- HfSiO4 (R-3m, no. 166): GGA-PBE atomic volume 23.3 Å^3/atom [measured: HfSiO4 (I41/amd): volume = 10.73 Å³/atom (diffraction)]
- CaMgF4 (P4/mmm, no. 123), +2% isotropic strain within the (100) plane: PBE0@PBE calculated direct band gap 9.119 eV